C<sub>6</sub>F<sub>4</sub>BrNO in P2<sub>1</sub> by r²SCAN+D3(BJ) => mean distance from the F site to its first shell of neighbours 1.325 Å
Mg<sub>2</sub>PbO<sub>4</sub> in C2/m by DFT (r2SCAN) => median energy of the optical transitions 7.363 eV
M'-LuTaO4 in P2/c by GAM (remark: doubtful: it relaxed to a cell whose proportions differ from the given one's by over 8%) => volume 12.9 Å³ per atom [lab value: volume = 11.92 Å³/atom (diffraction)]
HfMnRhFe in F-43m by DFT (PBEsol) => net magnetic moment 1.07 μB per atom
Mn<sub>8</sub>Sn in I4/mmm, +2% uniaxial strain along [001] by PET-OMat-S (machine-learned potential) => energy relative to the unstrained cell 1.786 meV/atom, uniaxial stress, positive in tension 2.454 GPa
C54 TiSi2 in Fddd by MS-B86bl => volume 14.1 Å³ per atom [lab value: volume = 14.14 Å³/atom (diffraction)]
Pd<sub>3</sub>Mg in I4/mmm by MACE-MPA-0 (machine-learned potential) => formation energy -0.48 eV per atom
Mn<sub>3</sub>NP in Cmcm, spins alternating (100) planes by DFT (PBEsol) => net magnetic moment 0.00 μB per atom
Cl in Cmce by HSE06+D3 (remark: without LO-TO splitting) => highest zone-center phonon frequency 560 cm⁻¹ [lab value: highest zone-centre phonon = 540 cm⁻¹ (15 K, Raman spectroscopy)]
Sc<sub>4</sub>P<sub>2</sub>SbAsO<sub>16</sub> in Immm, -1.2% uniaxial strain along [010] by DFT (PBEsol) => onset of strong absorption (10 per μm) 4.510 eV, reflectance at 589 nm 15.37 %, refractive index at 589 nm 2.286, extinction coefficient at 589 nm 0.080, refractive index at 193 nm 2.236, extinction coefficient at 193 nm 0.810
NaCaClBr<sub>2</sub> in Cmcm by DFT (PBEsol) => formation energy -2.06 eV per atom
CaCuO2 in P21/m by SevenNet-0 (machine-learned potential) => volume 13.0 Å³ per atom
SnH<sub>3</sub>Br in Cmc2<sub>1</sub> by r²SCAN+D3(BJ) => calculated band gap 4.21 eV
Ni2AgSn6 in C2/m by DFT (r2SCAN) => density 8.007 g/cm³, mean distance to the nearest neighbour 2.665 Å, lattice constant a 12.94 Å, lattice constant b 4.189 Å, lattice constant c 9.142 Å, β of the conventional cell 128.3 °
CdCu<sub>8</sub> in I4/mmm by DFT (r2SCAN) => density of states within about 0.2 eV of the Fermi level 0.290 states/eV per atom, shear modulus (Hill average) 46.31 GPa, Young's modulus (Hill average) 125.5 GPa, elastic constant C11 222.8 GPa, elastic constant C12 80.14 GPa, elastic constant C13 129.3 GPa
F6 K2 La1 Na1 in P4/mcc by hybrid DFT (HSE06) => calculated band gap 6.70 eV
C<sub>6</sub>H<sub>2</sub>B<sub>2</sub>Cl<sub>2</sub>Se<sub>4</sub> in P-1, -2% biaxial strain in the (001) plane by DFT-LDA => mean electron effective mass 1.32 electron masses
LiGeBiTe<sub>3</sub> in P3m1 by MACE-MPA-0 (machine-learned potential) => bulk modulus 27 GPa
Ni<sub>3</sub>Pd<sub>3</sub>Ga<sub>2</sub> in Pmmm by DFT (r2SCAN) => lowest optical phonon at the zone centre (negative if imaginary) 89.25 cm⁻¹
IrNiAg<sub>3</sub>Ru<sub>2</sub> in Cm by DFT (PBEsol) => density of states within about 0.2 eV of the Fermi level 1.195 states/eV per atom, spin polarisation near the Fermi level -4.67 %, largest spin moment on one atom 0.512 μB
VHg in R-3m by DFT (PBEsol) (remark: not the ground state) => calculated band gap 0.00 eV
VFe<sub>3</sub> in Pm-3m by r²SCAN+SOC (remark: doubtful) => density of states within about 0.2 eV of the Fermi level 0.814 states/eV per atom, largest spin moment on one atom 2.175 μB, largest orbital moment on one atom, in size 0.060 μB
Ta<sub>4</sub>IrCd<sub>3</sub> in Pmmm by DFT (PBEsol) => volume 17.4 Å³ per atom
AgAlGeO<sub>4</sub> in I-4, I-4 order with 33% unlike pairs by DFT-LDA (remark: doubtful: it includes the strain energy of another functional's geometry) => energy relative to the I-4 order with 100% unlike pairs 45.78 meV/atom
wolframite-type ScTaO<sub>4</sub> by HSE06+BSE => binding energy of the lowest direct exciton 0.689 eV, energy of the lowest bright exciton 5.216 eV, refractive index at 589 nm with excitons 2.277
MgGa<sub>6</sub>Al in P4/mmm, at 5 GPa by DFT (r2SCAN) (remark: doubtful: the k-mesh, or the interpolation on it, may be too coarse) => lattice constant a 3.943 Å, lattice constant c 8.383 Å, mean distance to the nearest neighbour 2.788 Å, shortest distance from Mg to its first shell of neighbours 2.788 Å, longest distance from Mg to its first shell of neighbours 2.894 Å
FeCoPd<sub>6</sub> in P4/mmm, -2.25% biaxial strain in the (001) plane, other dimensions held by MS-B86bl => net magnetic moment 0.90 μB per atom
Ba<sub>2</sub>IrRhBi<sub>2</sub>F<sub>2</sub> in P-4m2 by DFT (r2SCAN) => formation energy -1.82 eV per atom
PtCo<sub>3</sub> in Pm-3m, -0.8% biaxial strain in the (110) plane by TM => net magnetic moment 1.40 μB per atom
B2 MnPd, +1.2% biaxial strain in the (001) plane by DFT (PBEsol) (remark: not the ground state) => net magnetic moment 2.20 μB per atom
FrK2Cu3Sb2 in R-3m by DFT (r2SCAN) => formation energy -0.29 eV per atom
MnO in R-3m by DFT (PBEsol) => volume 10.4 Å³ per atom [lab value: MnO (Fm-3m): volume = 10.97 Å³/atom (diffraction)]